DFT results

Crystal  Space group  Case  Functional  Result  expt.
Pb7SSe5Te  R3m  -1.5% uniaxial strain along [0001]  HSE06  calculated E_g (direct) 0.803 eV  -
RbBaP  No. 216  constrained to the KBaP lattice  HSE06  calculated E_g (direct) 1.866 eV; median optical excitation energy 4.480 eV  -
C18H4Cl4N4S4  P-1  at 2 GPa  LDA  calculated E_g (direct) 1.172 eV  -
AlGaS2Se  No. 36  -  B1WC  calculated E_g (direct) 3.332 eV; median optical excitation energy 7.110 eV  -
Cs2H2SSe  P-1  -  revPBE0  calculated E_g (direct) 4.823 eV; median optical excitation energy 9.918 eV  -
antiferrodistortive SrTiO3  -  under biaxial strain of +1.5% in the (110) plane, other dimensions fixed  PBEsol  calculated E_g (direct) 1.892 eV  unstrained SrTiO3 (perovskite, I4/mcm): band gap 3.26 eV (single crystal, 3 K, optical absorption)
Cs2SiH6  No. 225  -1% axial strain in the [001] direction  HSE06  calculated E_g (direct) 3.784 eV; E_strained − E_unstrained 0.152 meV/atom; uniaxial stress σ (positive in tension) -0.222 GPa  -
hexagonal Na2CO3  -  -  GW (G0W0 from PBE)  calculated E_g (direct) 5.972 eV  -
MgGa2O4  Pnma  -  M05  calculated E_g (direct) 5.838 eV  -
C9H9NO2  No. 2  -2.4% equibiaxial strain in (001)  HSE06+D3  calculated E_g (direct) 4.056 eV; E_strained − E_unstrained 1.168 meV/atom; avg. in-plane stress (+ = tension) -0.694 GPa  -
NaLiHgTe2  No. 119  -  LDA  calculated E_g (direct) 0.236 eV  -
In3BP4  No. 38  constrained to the Ga3BP4 lattice  HSEsol  calculated E_g (direct) 0.821 eV  -